crystal, space group, system, theory, remark, result, experiment
Pt, Fm-3m, -, r²SCAN, -, C44 61.32 GPa; direction-averaged Drude plasma frequency 8.893 eV; orientationally averaged ρλ figure of merit 3.582 10⁻¹⁶ Ω m²; ν_VRH 0.407; aggregate compressional wave velocity VP 4.035 km/s; polycrystalline shear wave velocity 1.598 km/s, "C44 = 76.5 GPa (fcc), plasma energy = 6.6 eV (300 K, infrared Drude fit), Poisson's ratio = 0.39 (fcc, 293 K), longitudinal speed of sound = 3.96 km/s (298 K), transverse speed of sound = 1730 m/s (293 K)"
L10 TiGa, P4/mmm, -, MACE-MPA-0 (machine-learned potential), -, C44 110.9 GPa; ν_VRH 0.256; aggregate compressional wave velocity VP 5.913 km/s; polycrystalline shear wave velocity 3.387 km/s; θD from elastic constants 447.3 K, -
GeSSe, P3m1, -0.5% uniaxial strain along [0001], PBE+D3(BJ), -, C44 11.46 GPa; ν_VRH 0.269, -
alpha-KHF2, -, -, PBEsol, -, C44 11.19 GPa; ν_VRH 0.280; aggregate compressional wave velocity VP 4.487 km/s; polycrystalline shear wave velocity 2.480 km/s; θD from elastic constants 347.5 K, -
trigonal WMoCSi, #156, -, MACE-MPA-0 (machine-learned potential), -, C44 88.06 GPa; ν_VRH 0.335; aggregate compressional wave velocity VP 5.709 km/s; polycrystalline shear wave velocity 2.843 km/s; θD from elastic constants 409.5 K, -
wurtzite HgS, #186, -, PBEsol, -, C44 13.20 GPa; ν_VRH 0.379; aggregate compressional wave velocity VP 3.264 km/s; polycrystalline shear wave velocity 1.440 km/s; θD from elastic constants 164.3 K, "HgS (cinnabar, P3121): longitudinal speed of sound = 2.4 km/s, transverse speed of sound = 1.27 km/s; HgS (phase not stated): Debye temperature = 152 K (calorimetric, extrapolated to 0 K)"
rock-salt LaSe, #225, -, LDA, -, C44 13.01 GPa; ν_VRH 0.328; aggregate compressional wave velocity VP 4.348 km/s; polycrystalline shear wave velocity 2.201 km/s; θD from elastic constants 245.1 K, "Debye temperature = 231 K (calorimetric, low-temperature specific heat)"
RbO2, I4/mmm, on the lattice of BaO2, LDA, -, C44 -8.12 GPa, -
cubic ZrPtGe, #216, -, PBEsol, -, C44 78.95 GPa; ν_VRH 0.321; aggregate compressional wave velocity VP 4.878 km/s; polycrystalline shear wave velocity 2.507 km/s; θD from elastic constants 312.2 K, -
cubic Li2AgSn, #216, -, PBEsol, -, C44 50.32 GPa; ν_VRH 0.287, -
NbTi3N4, P4/mmm, -, GFN1-xTB (tight binding), -, C44 104.9 GPa; ν_VRH 0.297; aggregate compressional wave velocity VP 7.551 km/s; polycrystalline shear wave velocity 4.058 km/s; θD from elastic constants 659.7 K, -
trigonal ZrSi2N3, #164, -, PET-OMat-S (machine-learned potential), -, C44 130.4 GPa; ν_VRH 0.243; aggregate compressional wave velocity VP 8.557 km/s; polycrystalline shear wave velocity 4.984 km/s; θD from elastic constants 777.9 K, -
bcc Ta, -, -, PBEsol, -, C44 77.14 GPa; ν_VRH 0.349; aggregate compressional wave velocity VP 4.225 km/s; polycrystalline shear wave velocity 2.036 km/s; θD from elastic constants 261.4 K, "C44 = 82.5 GPa (single crystal), Poisson's ratio = 0.342 (bcc, 298 K), longitudinal speed of sound = 4.146 km/s (bcc, zero-pressure term of linear pressure relation), transverse speed of sound = 2.09 km/s, Debye temperature = 231 K (calorimetric)"
hexagonal Nb2BAs, #194, -, PET-OMAD-S (machine-learned potential), -, C44 166.6 GPa; ν_VRH 0.242; aggregate compressional wave velocity VP 6.548 km/s; polycrystalline shear wave velocity 3.818 km/s; θD from elastic constants 515.8 K, -
Mo2SbP, P-6m2, -, PET-MAD-S 1.6 (machine-learned potential), -, C44 136.8 GPa; ν_VRH 0.239; aggregate compressional wave velocity VP 6.042 km/s; polycrystalline shear wave velocity 3.540 km/s; θD from elastic constants 456.0 K, -
cubic NaLi2As, #225, -, PBEsol, -, C44 31.75 GPa; ν_VRH 0.200; aggregate compressional wave velocity VP 5.015 km/s; polycrystalline shear wave velocity 3.072 km/s; θD from elastic constants 398.6 K, -
TiHfC2, P4/mmm, -, PET-OMat-S (machine-learned potential), -, C44 145.6 GPa; ν_VRH 0.221; aggregate compressional wave velocity VP 7.015 km/s; polycrystalline shear wave velocity 4.198 km/s; θD from elastic constants 613.3 K, -
NbWMo2, Fm-3m, -, PBEsol, -, C44 100.6 GPa; ν_VRH 0.305; aggregate compressional wave velocity VP 5.927 km/s; polycrystalline shear wave velocity 3.141 km/s; θD from elastic constants 415.9 K, -
Li2AuGe, F-43m, -, PBEsol, -, C44 66.56 GPa; ν_VRH 0.287, -
hexagonal AlTi, #194, -, MACE-MPA-0 (machine-learned potential), -, C44 85.54 GPa; ν_VRH 0.309; aggregate compressional wave velocity VP 7.018 km/s; polycrystalline shear wave velocity 3.691 km/s; θD from elastic constants 483.1 K, "AlTi (γ, P4/mmm): Poisson's ratio = 0.238"
trigonal CoCuAl3, #156, -, EAM (force field), -, C44 21.26 GPa; ν_VRH 0.416; aggregate compressional wave velocity VP 5.080 km/s; polycrystalline shear wave velocity 1.923 km/s; θD from elastic constants 259.2 K, -
PbFCl-type PbFI, -, -, PET-OMAD-S (machine-learned potential), -, C44 3.15 GPa; ν_VRH 0.255; aggregate compressional wave velocity VP 1.816 km/s; polycrystalline shear wave velocity 1.042 km/s; θD from elastic constants 115.6 K, -
AlB2-type NbB2, P6/mmm, -, PET-OMAD-S (machine-learned potential), -, C44 219.7 GPa; highest zone-center phonon frequency of the computed cell 764.6 cm^-1; ν_VRH 0.207; aggregate compressional wave velocity VP 8.461 km/s; polycrystalline shear wave velocity 5.144 km/s; θD from elastic constants 810.1 K, "Debye temperature = 617 K (calorimetric, low-temperature heat capacity)"
trigonal B2AlP2As, #156, -, MACE-MPA-0 (machine-learned potential), doubtful: it relaxed to a cell whose proportions differ from the given one's by over 8%, C44 25.05 GPa; ν_VRH 0.349; HV (empirical estimate) 4.642 GPa; aggregate compressional wave velocity VP 6.130 km/s; polycrystalline shear wave velocity 2.953 km/s; θD from elastic constants 404.7 K, -